Computed values

Crystal	Symmetry	Functional	Cell volume per atom [Å³/atom]	experimental value
rhombohedral bismuth monoselenide	R3m	LDA	27.7	BiSe (Fm-3m): volume 26.87 Å³/atom (diffraction)
tetragonal Hf$_3$ScMg$_4$N$_8$	P$\bar{4}$m2	r2SCAN	11.1	-
orthorhombic AlHgCuTe$_3$	C222	r²SCAN+rVV10	29.4	-
orthorhombic TcZrC$_2$	Pnma	PBE0	11.1	-
trigonal CdPbTeO$_6$	P312	r²SCANh	13.3	-
tetragonal Co$_4$FeMnSi$_2$	P4/mmm	r2SCAN	10.9	-
orthorhombic Cu$_7$Se$_4$	Pnma	r2SCAN	17.3	-
tetragonal Ga$_8$Cu$_7$Se$_{16}$	P$\bar{4}$	r²SCAN+rVV10	21.9	-
trigonal TcTi$_4$La$_6$Sb$_6$SiO$_{36}$	P3	r2SCAN	13.5	-
monoclinic hafnium vanadate	C2/c	r2SCAN	16.9	HfV2O7 (Pa-3): volume 16.77 Å³/atom (diffraction)
orthorhombic cadmium(II) telluride	Pnnm	r²SCAN+rVV10	34.0	CdTe (F-43m): volume 34.01 Å³/atom (diffraction)
Ni3CuAlSi3	R3	r2SCAN	11.7	-
monoclinic Ni$_2$Co$_{10}$BP$_{11}$	Pm	PBEsol	10.9	-
delafossite LaCuO2	R-3m	optB86b-vdW	18.0	volume 18.10 Å³/atom (diffraction)
tetragonal Cd$_2$CuPt$_2$Ni$_9$Ta$_6$	P4mm	r2SCAN	14.3	-
monoclinic AuPtTi$_3$C$_2$	P2/m	revTPSS	12.8	-